Simulation summary

1. scandium indium nitride (Sc$_{5}$InN$_{6}$) (P$\bar{3}$m1): PET-OMAD-S (machine-learned potential) (remark: without LO-TO splitting) highest Γ-point phonon frequency 642 cm⁻¹
2. HfGeSi$_{2}$O$_{8}$ (Pmmm): SevenNet-0 (machine-learned potential) (remark: without LO-TO splitting) highest Γ-point phonon frequency 925 cm⁻¹
3. GaS (P-6m2), +1.5% biaxial strain in the (0001) plane: PBE+D3(BJ) (remark: without LO-TO splitting) highest Γ-point phonon frequency 349 cm⁻¹; vs measured: unstrained GaS (layered hexagonal, P63/mmc): highest zone-centre phonon = 359 cm⁻¹ (Raman spectroscopy)
4. HfGe$_{2}$SiO$_{8}$ (P3m1): MACE-MPA-0+D3(BJ) (machine-learned potential) (remark: without LO-TO splitting) highest Γ-point phonon frequency 1072 cm⁻¹
5. Ge2SiC (Pmm2), +2% uniaxial strain along [010]: WC (remark: without LO-TO splitting) highest Γ-point phonon frequency 764 cm⁻¹
6. high quartz (silica), under biaxial strain of +1.5% in the (0001) plane: Tersoff (force field) (remark: without LO-TO splitting) highest Γ-point phonon frequency 1230 cm⁻¹; vs measured: unstrained SiO2 (P42/mnm): highest zone-centre phonon = 966.2 cm⁻¹ (Raman)
7. Al2NP (P3m1), +2% biaxial strain in the (0001) plane, other dimensions held: DFT-PBEsol (remark: without LO-TO splitting) highest Γ-point phonon frequency 626 cm⁻¹
8. Hg$_{3}$S$_{2}$Se (P$\bar{3}$m1), using the Pb$_{3}$S$_{2}$Se cell parameters: DFT-PBE (remark: without LO-TO splitting) highest Γ-point phonon frequency 98 cm⁻¹
9. rock-salt NaBr (Fm-3m): DFT-PBEsol (remark: without LO-TO splitting) highest Γ-point phonon frequency 138 cm⁻¹; vs measured: NaBr (Fm-3m): highest zone-centre phonon = 135 cm⁻¹ (film, far-infrared transmission)
10. AlB2-type hafnium diboride (P6/mmm), +3% [0001] uniaxial strain: DFT-PBEsol (remark: without LO-TO splitting) highest Γ-point phonon frequency 846 cm⁻¹
11. Ga5AlAs6 (C222): PET-OMat-S (machine-learned potential) (remark: without LO-TO splitting) highest Γ-point phonon frequency 345 cm⁻¹
12. ordered Mg$_{0.5}$Zn$_{0.5}$Te (R3m): DFT-PBEsol (remark: without LO-TO splitting) highest Γ-point phonon frequency 265 cm⁻¹